Computed values

Cl2CuHg2 (No. 115) / optB86b-vdW / volume: 25 Å³/atom
NaSn5 (No. 113) / r2SCAN meta-GGA / volume: 30 Å³/atom
perite BiClO2Pb / HSE06 hybrid DFT / volume: 20 Å³/atom [lab value: volume = 19.49 Å³/atom (diffraction)]
Cu7Sb (No. 187) / r2SCAN meta-GGA / volume: 13 Å³/atom
N3Ta2 (No. 63) / r2SCAN meta-GGA / volume: 10 Å³/atom
YRh3Si2 (P6/mmm) / r²SCAN+rVV10 / volume: 16 Å³/atom
K2Ag3Cl (P321) / vdW-DF3-opt2 / volume: 31 Å³/atom
H4Ni4Sc (No. 87) / r2SCAN meta-GGA / volume: 8 Å³/atom
O6Po2Te (No. 164) / r2SCAN meta-GGA / volume: 13 Å³/atom
P2S6Sn (No. 5) / r²SCAN+rVV10 / volume: 23 Å³/atom
F4Mn (No. 33) / r²SCAN+U / volume: 21 Å³/atom
Ti3PdC2 (P63/mmc) / r2SCAN meta-GGA / volume: 12 Å³/atom
NaCl-type CdSe / r²SCAN+rVV10 / volume: 23 Å³/atom [lab value: CdSe (P63mc): volume = 28.05 Å³/atom (diffraction)]
MgNbC2O5 (P-1) / r²SCAN+rVV10 / volume: 13 Å³/atom
ClCs2NbO3 (No. 99) / r²SCAN+rVV10 / volume: 22 Å³/atom
IrLi2Pd (No. 187) / r2SCAN meta-GGA / volume: 13 Å³/atom
cubic double perovskite CrMoO6Sr2 / r2SCAN meta-GGA / volume: 12 Å³/atom
AgCu2SbTe4 (No. 121) / r2SCAN meta-GGA / volume: 30 Å³/atom
BaHf2Se4 (No. 12) / r²SCAN+rVV10 / volume: 27 Å³/atom
NbNi2Si2 (No. 139) / GGA-PBE / volume: 13 Å³/atom
Au7Rb4Sn2 (No. 166) / r2SCAN meta-GGA / volume: 30 Å³/atom [lab value: volume = 29.88 Å³/atom (diffraction)]
CsF6HfLi (No. 149) / r2SCAN meta-GGA / volume: 19 Å³/atom
Ba3TiAu4 (I-43m) / GGA-PBEsol / volume: 27 Å³/atom
NaSe9W3 (No. 1) / r²SCAN+rVV10 / volume: 24 Å³/atom
AlBNa2S4 (No. 82) / r2SCAN meta-GGA / volume: 20 Å³/atom
N3PTi (No. 63) / r2SCAN meta-GGA / volume: 9 Å³/atom
BOsTi (No. 189) / r2SCAN meta-GGA / volume: 12 Å³/atom
HfSiV (No. 139) / r2SCAN meta-GGA / volume: 16 Å³/atom
BiCl4Sb (No. 1) / r²SCAN+rVV10 / volume: 28 Å³/atom
Nb2O5 (No. 5) / r²SCAN+rVV10 / volume: 11 Å³/atom [lab value: Nb2O5 (C2/c): volume = 11.91 Å³/atom (diffraction)]
ThPdAl (P-62m) / r2SCAN meta-GGA / volume: 21 Å³/atom
AsAu2Ca2Si (No. 187) / r²SCAN+rVV10 / volume: 22 Å³/atom